Crystal & Symmetry & Theory & Bulk modulus B [GPa] & experiment \\
\hline
BiAl2As & I-42d & r2SCAN+rVV10 & 60 & - \\
Zr2CTe & P63/mmc & LDA & 156 & - \\
VCd3Hg8Te12 & P1 & r2SCAN+rVV10 & 41 & - \\
CaAl2O4 & P63 & r2SCAN & 85 & - \\
ScNbGe & I4/mmm & r2SCAN & 119 & - \\
LuNiGa4 & Cmcm & r2SCAN & 103 & - \\
Sn7RhAg16Se16S8 & Pm & r2SCAN+rVV10 & 44 & - \\
Y4CoGa12 & Im-3m & r2SCAN & 87 & - \\
Hf16CrSc7N16 & Fmmm & r2SCAN & 177 & - \\
Sc4BS3 & Cmmm & r2SCAN & 104 & - \\
CsPO2NH & R-3 & r2SCAN & 28 & - \\
SnCuPTe & R3m & r2SCAN+rVV10 & 64 & - \\
RbCN3H4 & Pnma & r2SCAN+rVV10 & 28 & - \\
PtRu2 & I4/mmm & r2SCAN+rVV10 & 318 & - \\
TaScGe & I4/mmm & r2SCAN & 125 & - \\
LiRhGe4 & I4/mcm & r2SCAN+rVV10 & 95 & - \\
Nb4W2Mo3 & I4/mmm & r2SCAN & 239 & - \\
Sn8Cd3Be4OsP16 & I-4 & r2SCAN & 72 & - \\
Hf2CSb & P63/mmc & r2SCAN & 153 & - \\
A15 V3As & - & r2SCAN & 208 & - \\
La5Si2Bi2 & Cmce & r2SCAN+rVV10 & 57 & - \\
GeCN3H6I3 & P21/c & r2SCAN+rVV10 & 8 & - \\
Ti2GeN & P63/mmc & PBEsol & 183 & - \\
NbCuO3F & P-1 & r2SCAN+U & 110 & - \\
ZrY2O5 & Pnma & r2SCAN & 126 & - \\
AlYC & P4/nmm & r2SCAN & 106 & - \\
ZrPbO4 & P2/c & PBEsol & 140 & - \\
PtAg8 & I4/mmm & r2SCAN & 117 & - \\
NbAl31O48 & R3 & r2SCAN & 252 & - \\
wurtzite-stannite SnZnCu2S4 & - & r2SCAN+rVV10 & 80 & SnZnCu2S4 (ordered kesterite, I-4): bulk modulus = 74 GPa (300 K, high-pressure powder XRD) \\
Nb5Sn & P-3m1 & r2SCAN & 170 & - \\
CrHfGe & P-62m & r2SCAN & 136 & - \\